Calculated properties

formula, space group, case, theory, remark, result, expt.
NbW₂MoS₈, Pmm2, -1% (010) biaxial strain, PBE+D3(BJ), -, longest Mo–X distance (X = first-shell neighbor) 2.408 Å; strain perpendicular to the (010) plane 0.275 %, -
Cr₄TiVC₄, C2/m, -, PET-OMat-S (machine-learned potential), -, GH 50.67 GPa; isotropic Young's modulus in the Voigt–Reuss–Hill (VRH) scheme 140.3 GPa, -
CSi2, I-4m2, -, MACE-MPA-0 (machine-learned potential), -, c44 85.12 GPa; νH 0.284; Vickers hardness (empirical model) 10.88 GPa; aggregate compressional wave velocity VP 9.081 km s⁻¹; aggregate shear-wave velocity VS 4.989 km s⁻¹; θD from elastic constants 703.6 K, -
Ni₃In₂PBr, R3m, -, WC, -, electronic density of states near the Fermi level (within about 0.2 eV) 0.466 states/eV per atom, -
TiMoS₄, P-6m2, -1.5% (0001) biaxial strain, r²SCAN+D3(BJ), -, cell length a 3.195 Å; unit-cell parameter c 12.21 Å; mass per unit volume 4.187 g/cm3; mean nearest-neighbour (NN) spacing 2.400 Å; shortest Ti nearest-neighbour distance 2.395 Å; longest Ti–X distance (X = first-shell neighbor) 2.395 Å, -
ScGe₂GaTe₅, P3m1, -, LDA, doubtful: it includes the strain energy of another functional's geometry, formation energy per atom -0.40 eV atom⁻¹, -
Sc₂TeO₆, R-3, -, PBEsol, -, cell volume per atom 14.6 Å3/atom, -
Pb2BiNbO6, Amm2, on the lattice of Ba2BiNbO6, r²SCAN+rVV10, -, average electron effective mass 0.55 m0, -
IrRhCu₆, P-6m2, at 8 gigapascals, PBEsol, -, cell length a 5.116 Å; unit-cell parameter c 4.138 Å; mass per unit volume 11.97 g/cm3; mean nearest-neighbour (NN) spacing 2.531 Å; shortest Rh nearest-neighbour distance 2.556 Å; longest Rh–X distance (X = first-shell neighbor) 2.558 Å, -
Cu3Au-type TiZn₃, -, +1% uniaxial deformation along [110], SevenNet-l3i5 (machine-learned potential), -, cell volume per atom 15.2 Å3/atom, unstrained TiZn3 (Pm-3m): volume 15.20 Å³/atom (diffraction)
Cd₂Bi₂Se₅, P-3m1, -, rev-vdW-DF2, without LO-TO splitting, highest phonon wavenumber at q = 0 (without LO–TO splitting) 178 cm⁻¹, -
Mg2ZnO3, C2/m, +1.5% biaxial strain in the (001) plane, MACE-MPA-0 (machine-learned potential), -, ΔE vs. the undeformed cell 4.461 meV/atom; average in-plane stress (tensile positive) 4.756 GPa, -
MoSTe, R3m, +1.2% biaxial strain in the (0001) plane, rev-vdW-DF2, -, cell volume per atom 22.1 Å3/atom, -
Ge₆Si₅C, P3m1, -, GFN1-xTB (tight binding), -, calculated Eg 0.00 eV, -
HgZnGaSb₂, P2/m, same cell size and shape as HgZnGaBi₂, PBE, -, mean nearest-neighbour (NN) spacing 2.913 Å; average Sb-site bond length (2 nearest neighbors) 2.780 Å, -
Pb₂TiSnO₆, P4mm, -, rVV10, -, c33 52.08 GPa; c44 38.09 GPa, -